Calculated properties

O2 Si1 (#181), uniaxial strain ε = +2.4% along [1-100]
functional: Vashishta (force field)
energy difference ΔE with respect to the unstrained lattice: 1.651 meV/atom
uniaxial stress (tension positive): 1.649 GPa

Heusler Ni2MnSn (Fm-3m), -1.6% biaxial strain in the (111) plane
functional: rSCAN
computed band gap: 0.00 eV

hexagonal WO3 (P6/mmm)
functional: PET-MAD-S 1.6 (machine-learned potential)
G_VRH: 111.9 GPa
Hill-averaged Young's modulus: 275.4 GPa
total-energy difference E − E_Pm-3m: -2.37 meV/atom

Mo3 Te8 W1 (#187), uniaxial strain ε = +3% along [1-100]
functional: r2SCAN+rVV10
remark: doubtful
conduction-band effective mass: 0.84 m_e

C5 Hf3 Nb2 (#166)
functional: optB88-vdW
DOS within ~0.2 eV of EF: 0.297 states/eV per atom

rutile TiO2 (#136)
functional: PBE
V/N: 10.7 Å³/atom
experiment: volume 10.41 Å³/atom (diffraction)

In3AlN4 (Pm), -2.25% uniaxial strain along [010]
functional: PBE
computed band gap: 0.21 eV

Al1 Cd2 O4 (#227)
functional: SCAN
remark: doubtful
DOS within ~0.4 eV of EF: 0.583 states/eV per atom

Co1 Pb2 S4 Zn1 (#123)
functional: PBE+U
remark: doubtful
net magnetization: 0.14 μB per atom

C1 Si1 (#156)
functional: LDA
DOS within ~0.2 eV of EF: 0.179 states/eV per atom

Mg14 Sn1 Zr1 (#38)
functional: MS2
remark: doubtful: it includes the strain energy of another functional's geometry
formation enthalpy: -0.03 eV per atom

RuSe2 (Pnnm)
functional: HSE06
computed minimum direct energy gap: 1.972 eV